Simulation summary

Calculations on Sr<sub>2</sub>MgNbO<sub>6</sub> (C2/m) (under biaxial strain of +1.5% in the (001) plane) with vdW-DF-cx yield a density of states within about 0.2 eV of the Fermi level of 0.627 states/eV per atom. Calculations on Nb<sub>6</sub>C<sub>3</sub>N (R3) with DFT (r2SCAN) yield a density of states within about 0.2 eV of the Fermi level of 0.508 states/eV per atom. With optB88-vdW, we obtain for MgFeIrSn (F-43m) a density of states within about 0.2 eV of the Fermi level of 1.606 states/eV per atom, a mean Fermi velocity of 2.058 10⁵ m/s, a spin polarisation near the Fermi level of -66.82 % and a largest spin moment on one atom of 2.263 μB. With DFT (r2SCAN), we obtain for TiFe<sub>4</sub>Ir (F-43m) (+1.2% uniaxial deformation along [001]) (remark: doubtful) a density of states within about 0.2 eV of the Fermi level of 0.854 states/eV per atom, a spin polarisation near the Fermi level of -58.35 %, a largest spin moment on one atom of 2.722 μB, an orbital moment of the most magnetic element of 0.083 μB, an energy relative to the unstrained cell of 1.090 meV/atom and a uniaxial stress, positive in tension of 2.251 GPa. Calculations on RePtS<sub>3</sub>Se (P3m1) with rVV10 yield a density of states within about 0.2 eV of the Fermi level of 0.488 states/eV per atom, a spin polarisation near the Fermi level of 77.98 % and a largest spin moment on one atom of 0.686 μB. With PBEsol+SOC, we obtain for Fe2Sb3 (R-3c) a density of states within about 0.2 eV of the Fermi level of 0.747 states/eV per atom, a largest spin moment on one atom of 0.516 μB and a largest orbital moment on one atom, in size of 0.026 μB. Calculations on Nb<sub>2</sub>MoRu (P4/mmm) with OFR2 yield a density of states within about 0.2 eV of the Fermi level of 0.460 states/eV per atom. Calculations on IrCoZn<sub>2</sub> (P4/mmm) with r²SCAN+SOC yield a density of states within about 0.2 eV of the Fermi level of 0.517 states/eV per atom, a largest spin moment on one atom of 1.601 μB and a largest orbital moment on one atom, in size of 0.076 μB. Calculations on Sc<sub>4</sub>AsSe<sub>3</sub> (I4/mmm) with BEEF-vdW yield a density of states within about 0.2 eV of the Fermi level of 0.532 states/eV per atom. Calculations on CrRh6Ru (P4/mmm) with AM05 yield a density of states within about 0.2 eV of the Fermi level of 1.136 states/eV per atom, a spin polarisation near the Fermi level of 12.41 % and a largest spin moment on one atom of 1.804 μB. With DFT (PBEsol), we obtain for Mn<sub>2</sub>CrSnS<sub>6</sub> (R3) a density of states within about 0.2 eV of the Fermi level of 0.504 states/eV per atom, a spin polarisation near the Fermi level of -25.69 % and a largest spin moment on one atom of 3.335 μB. Calculations on Nb<sub>4</sub>W<sub>5</sub>Co (P4/mmm) with optB88-vdW yield a density of states within about 0.2 eV of the Fermi level of 0.749 states/eV per atom, a spin polarisation near the Fermi level of -6.01 % and a largest spin moment on one atom of 1.055 μB. Calculations on UCo<sub>5</sub>Si<sub>3</sub> (P4/mmm) (under biaxial strain of +2.25% in the (001) plane) with r²SCAN-L yield a density of states within about 0.2 eV of the Fermi level of 0.554 states/eV per atom, a spin polarisation near the Fermi level of 40.93 % and a largest spin moment on one atom of 1.958 μB. With PBEsol+SOC, we obtain for CaLaSe<sub>2</sub> (P4/mmm) (under biaxial strain of -1.5% in the (001) plane) a density of states within about 0.2 eV of the Fermi level of 0.331 states/eV per atom, a mean Fermi velocity of 7.184 10⁵ m/s, an energy relative to the unstrained cell of 6.899 meV/atom and a mean in-plane stress, positive in tension of -2.894 GPa. With hybrid DFT (HSE06), we obtain for WCo3Al2 (P4/mmm) a density of states within about 0.2 eV of the Fermi level of 0.134 states/eV per atom. Calculations on ScTa2Ga4 (I4/mmm) (on the lattice of ScV2Ga4) with r²SCAN+rVV10 yield a density of states within about 0.2 eV of the Fermi level of 0.365 states/eV per atom. Calculations on AlAg5Zn2 (I4/mmm) (on the lattice of MgAg5Zn2) with DFT (PBEsol) (remark: doubtful: the k-mesh, or the interpolation on it, may be too coarse) yield a density of states within about 0.2 eV of the Fermi level of 0.232 states/eV per atom. With DFT (PBEsol), we obtain for HfRh<sub>5</sub> (Cmmm) a density of states within about 0.2 eV of the Fermi level of 1.124 states/eV per atom. With vdW-DF2, we obtain for Cu2AuGaSe4 (I-42m) (remark: doubtful: the average over energy may be far from the value at the Fermi level itself, and can even change the other way) a density of states within about 0.2 eV of the Fermi level of 0.623 states/eV per atom. Calculations on AuPd<sub>2</sub>CoSn<sub>2</sub> (P3m1) with rMS-RPBEl yield a density of states within about 0.2 eV of the Fermi level of 0.580 states/eV per atom. With HISS+SOC, we obtain for AsTe (Fm-3m) (+0.5% uniaxial deformation along [001]) a density of states within about 0.2 eV of the Fermi level of 0.447 states/eV per atom, a mean Fermi velocity of 16.40 10⁵ m/s, an energy relative to the unstrained cell of 0.247 meV/atom and a uniaxial stress, positive in tension of 0.723 GPa. With DFT (PBEsol), we obtain for TaPtSi (Cmcm) a density of states within about 0.2 eV of the Fermi level of 0.578 states/eV per atom, a shear modulus (Hill average) of 94.96 GPa, a Young's modulus (Hill average) of 252.1 GPa, an energy relative to the Pnma structure of 175.4 meV/atom, a Poisson's ratio (Hill average) of 0.328 and a longitudinal speed of sound in a polycrystal of 4.995 km/s. With DFT (PBEsol), we obtain for Ta<sub>2</sub>CrFeRu<sub>2</sub> (C2/m) (+4.5% uniaxial deformation along [100]) a density of states within about 0.2 eV of the Fermi level of 1.110 states/eV per atom, a spin polarisation near the Fermi level of -12.29 %, a largest spin moment on one atom of 1.417 μB, an energy relative to the unstrained cell of 25.40 meV/atom and a uniaxial stress, positive in tension of 12.39 GPa. With LDA (VWN), we obtain for BaAuP (P-6m2) a density of states within about 0.2 eV of the Fermi level of 0.135 states/eV per atom. Calculations on A15 V<sub>3</sub>Au with OFR2 yield a density of states within about 0.2 eV of the Fermi level of 1.701 states/eV per atom. Calculations on NiPd3Ge4 (Pm) with SOGGA11 yield a density of states within about 0.2 eV of the Fermi level of 0.300 states/eV per atom. With WC, we obtain for VFePdNi (P2/m) (cell parameters taken from MnFePdNi) a density of states within about 0.2 eV of the Fermi level of 1.010 states/eV per atom, a mean Fermi velocity of 2.669 10⁵ m/s, a spin polarisation near the Fermi level of -11.53 % and a largest spin moment on one atom of 2.533 μB. Calculations on TaSn<sub>2</sub>Se<sub>6</sub> (C2/m) with HSE06+D3(BJ) yield a density of states within about 0.2 eV of the Fermi level of 0.148 states/eV per atom. With r²SCAN+SOC, we obtain for Nb3CAs (Cmcm) a density of states within about 0.2 eV of the Fermi level of 0.501 states/eV per atom. With hybrid DFT (HSE06), we obtain for CaPt<sub>3</sub>Si<sub>2</sub> (P6/mmm) (cell parameters taken from CaNi<sub>3</sub>Si<sub>2</sub>) a density of states within about 0.2 eV of the Fermi level of 0.227 states/eV per atom. Calculations on NdCuPb (P6<sub>3</sub>/mmc) with LDA+U (remark: not the ground state) yield a density of states within about 0.2 eV of the Fermi level of 0.338 states/eV per atom, a spin polarisation near the Fermi level of 13.62 % and a largest spin moment on one atom of 3.055 μB. Calculations on stannite-type copper manganese tin sulfide (-0.5% uniaxial deformation along [001]) with DFT (LDA) yield a density of states within about 0.2 eV of the Fermi level of 0.181 states/eV per atom, a spin polarisation near the Fermi level of 28.02 % and a largest spin moment on one atom of 4.163 μB. When unstrained Cu2MnSnS4 (I-42m) is measured, the ordered moment is 4.28 μB (single crystal, for Mn, 2 K, single-crystal neutron diffraction).